First-principles data

## In2GaSb3 in No. 156
PBE results
lattice constant a: 4.586 Å
lattice constant c: 22.44 Å

## Cd2HgS2Te in No. 156
r2SCAN results
lattice constant a: 4.321 Å
lattice constant c: 10.63 Å

## CsMn2P2 in No. 139
PBE results
lattice constant a: 3.818 Å
lattice constant c: 14.81 Å
density: 4.687 g/cm³
mean distance to the nearest neighbour: 2.554 Å
shortest distance between two atoms: 2.280 Å
measured: a = 4.074, c = 14.12 Å (10 K, X-ray powder diffraction)

## zinc-blende AlAs in F-43m
r2SCAN results
lattice constant a: 5.683 Å
density: 3.688 g/cm³
mean distance to the nearest neighbour: 2.461 Å
shortest distance between two atoms: 2.461 Å
measured: a = 5.66 Å (cubic, single crystal, 300 K), density 3.79 g/cm³ (298 K)

## Ru7Rh3 in No. 187, Pt incorporated on the Rh sublattice (Pt(Rh)) (next to 12 Rh), 16.7% Pt
PBEsol results
lattice constant a: 2.695 Å
lattice constant c: 21.43 Å
mean distance from the doped site to its 12 nearest neighbours: 2.738 Å
change in volume per atom: 0.568 %

## RhCu2Al2 in No. 160, Si incorporated on the Al sublattice (Si(Al)) (next to 6 Al, 3 Cu and 3 Rh), 25% Si
r2SCAN results
lattice constant a: 2.760 Å
lattice constant c: 30.15 Å
mean distance from the doped site to its 12 nearest neighbours: 2.604 Å
change in volume per atom: -0.717 %

## WMoGeSi3 in No. 38
r2SCAN results
lattice constant a: 4.576 Å
lattice constant b: 4.582 Å
lattice constant c: 7.907 Å
density: 8.747 g/cm³
mean distance to the nearest neighbour: 2.602 Å
shortest distance between two atoms: 2.575 Å

## 3R-niobium disulfide, Cl incorporated on the S sublattice (Cl(S)) (site 1 of 2), 12.5% Cl
PBE+D3(BJ) results
lattice constant a: 3.294 Å
lattice constant c: 17.81 Å
mean distance from the doped site to its 3 nearest neighbours: 2.554 Å
change in volume per atom: 0.791 %

## Na4SnO3 in No. 1
PBEsol results
lattice constant a: 5.807 Å
lattice constant b: 5.875 Å
lattice constant c: 8.806 Å

## orthorhombic cobalt ditelluride in No. 58, Zn incorporated on the Co sublattice (Zn(Co)), 1 in 8
PBE results
lattice constant a: 5.383 Å
lattice constant b: 6.379 Å
lattice constant c: 3.957 Å
mean distance from the doped site to its 6 nearest neighbours: 2.765 Å
change in volume per atom: 3.024 %

## SnSi5 in P3m1, Mg substituting for Si (site 2 of 5), 1 in 20
PBE results
lattice constant a: 4.007 Å
lattice constant c: 10.03 Å
mean distance from the doped site to its 4 nearest neighbours: 2.636 Å
change in volume per atom: 2.119 %

## KFe2S3 in Cmcm
PBEsol results
remark: doubtful
lattice constant a: 8.520 Å
lattice constant b: 10.70 Å
lattice constant c: 5.086 Å
measured: a = 9.041, b = 11.03, c = 5.418 Å (powder X-ray diffraction, on the paper's own axes)